Simulation summary

[r²SCAN-L] CsNaCdS2 (space group I-4m2): theoretical min. direct gap = 2.033 eV
[vdW-DF3-opt2] BiSbTe2Br2 (space group Pm): ΔH_f = -0.55 eV per atom
[PBEsol] La3P2S (space group Immm): Debye temperature from elastic wave velocities = 329.4 K
[r2SCAN] magnesium cyanamide (MgCN2) (space group R-3m), (0001) in-plane biaxial strain of +1%: cell length a = 3.297 Å, lattice parameter c = 14.08 Å, density = 2.417 g/cc, average distance from each atom to its closest neighbor = 1.471 Å, minimum distance from C to its nearest neighbors = 1.224 Å, first-shell C bond distance (max.) = 1.224 Å [measured: unstrained MgCN2 (R-3m): a = 3.273, c = 14.128 Å (powder X-ray diffraction)]
[PBEsol+DMFT] VAuAl (space group P63/mmc) (remark: not the ground state): largest screened d-shell local moment in the paramagnetic phase = 2.610 μ_B, largest instantaneous d-shell magnetic moment = 2.992 μ_B
[PBEsol] Al5Sb3Se3 (space group Pmm2) (remark: doubtful): one-third of the trace of the high-frequency dielectric tensor = 8.562, zero-frequency electronic refractive index (directional average) = 2.926
[HSE12] Cu4Sb (space group I4/m): electronic DOS in a window of about ±0.2 eV centered on the Fermi energy = 0.221 states/eV per atom
[HSE06] La6Cu2SiGeSe14 (space group P3), ε_[1-100] = -3.6%, uniaxial: theoretical VBM–CBM gap = 2.29 eV
[MS2] MgIrRhAl (space group F-43m): volume per atom = 13.9 Å³ per atom
[PBEsol] In2Al3GaAs4P2 (space group Cm): lowest ω_opt(Γ) (< 0 if imaginary) = 35.52 cm⁻¹
[HSE06] AgTlGeF6 (space group P312), (0001) in-plane biaxial strain of -3%: theoretical min. direct gap = 4.958 eV
[HSE06] GdAuZn2Ga (space group I-4m2): theoretical VBM–CBM gap = 0.00 eV
[PET-OMAD-S+D3(BJ) (machine-learned potential)] Ga2AlNP2 (space group I-4m2), ε_[001] = +1.5%, uniaxial: volume per atom = 16.6 Å³ per atom
[r2SCAN] Sc2Ag2AlGa (space group Amm2): volume per atom = 18.6 Å³ per atom
[PBEsol] SnTaF6 (space group Fm-3m): volume per atom = 21.2 Å³ per atom
[r²SCAN+D3(BJ)] Ba3La4O9 (space group R3) (remark: doubtful: it includes the strain energy of another functional's geometry): ΔH_f = -3.33 eV per atom
[r2SCAN] MgZnGaAl2 (space group I4mm): volume per atom = 18.0 Å³ per atom
[AM05] LiYNiSi (space group F-43m): ΔH_f = -0.56 eV per atom
[GW (G₀W₀@r²SCAN)] AgLi2LaP2 (space group P-3m1), ε_[0001] = -1.5%, uniaxial: theoretical min. direct gap = 0.700 eV
[LDA] CdI2-type germanium diiodide (space group P-3m1), biaxially strained by +1.5% in the (0001) plane, cell otherwise fixed: lowest ω_opt(Γ) (< 0 if imaginary) = 80.70 cm⁻¹
[PBEsol] ZrTi3Pb2O4 (space group Amm2) (remark: doubtful): volume per atom = 14.8 Å³ per atom
[PBEsol] MoRu2 (space group P63/mmc): ρλ along the c-axis = 6.881 10⁻¹⁶ Ω m²
[PBEsol] KLiGa2S4 (space group I-4): Debye temperature from elastic wave velocities = 258.8 K
[PBEsol] BeZn2SSe2 (space group Imm2): theoretical min. direct gap = 2.002 eV